Computed values

Q: What does DFT-PBEsol give for AgMg2AlSe4 [I-42m]?
A: The V/N is 25.1 Å³ per atom.

Task: estimate the SevenNet-l3i5 (machine-learned potential) result for tetragonal InPdZr2 [P4/mmm].
Answer: V/N 20.9 Å³ per atom

Q: What does HSE06+D3 give for PNO2F6 [Cmmm] (at 1 GPa)?
A: The V/N is 11.6 Å³ per atom.

Q: What does DFT-r2SCAN give for orthorhombic Ga2O3 [Pnma]?
A: The V/N is 11.6 Å³ per atom.
When Ga2O3 (C2/m) is measured, the volume is 10.44 Å³/atom (273 K, diffraction).

Q: What does PET-MAD-S 1.6 (machine-learned potential) give for orthorhombic ordered Mg0.5Zn0.5O [Cmmm] ((001)-plane biaxial strain: +1%)?
A: The V/N is 12.4 Å³ per atom.

Q: What does r²SCAN+rVV10+SOC give for orthorhombic TaTlCsSI5 [Imm2]?
A: The V/N is 38.5 Å³ per atom.

Task: estimate the DFT (LDA) result for hexagonal SnScN [P-6m2].
Answer: V/N 16.5 Å³ per atom

Q: What does DFT-PBEsol give for orthorhombic Ga5N2P2As [Imm2]?
A: The V/N is 16.5 Å³ per atom.